First-principles data

| crystal | space group | case | observed | functional | remark | result |
|---|---|---|---|---|---|---|
| CdSnS2 | P4mm, #99 | - | - | DFT (LDA) | - | average Fermi velocity 3.907 10⁵ m/s |
| NaBaCeAsO6 | F-43m, #216 | biaxially strained by -1.5% in the (001) plane | - | DFT-PBEsol | without LO-TO splitting | ω_max(Γ) 785 cm^-1 |
| InAl2GaO6 | R3 | +3% biaxial strain in the (0001) plane, other dimensions held | - | DFT-PBE | - | avg. NN distance rNN 1.967 Å; shortest O–neighbor distance in the first coordination shell 1.928 Å; maximum first-shell bond length around oxygen 2.139 Å |
| hcp Ru | P63/mmc | - | volume 13.57 Å³/atom (diffraction) | r2SCAN+rVV10 | - | volume per atom 13.4 A^3/atom |
| Mg2Pb2SSeTe2 | P4mm, #99 | - | - | DFT (LDA) | doubtful: it includes the strain energy of another functional's geometry | E_form -0.64 eV/atom |
| Ga2AlAs2Sb | Imm2, #44 | under uniaxial strain of -1.5% in the [100] direction | - | DFT (r2SCAN) | without LO-TO splitting | ω_max(Γ) 367 cm^-1 |
| L12 AuAg3 | - | - | - | PET-OMAD-S (machine-learned potential) | - | volume per atom 16.6 A^3/atom |
| Ag3TaSb2O9 | P-3m1, #164 | constrained to the Na3TaSb2O9 lattice | - | DFT (r2SCAN) | - | calculated bandgap 2.01 eV |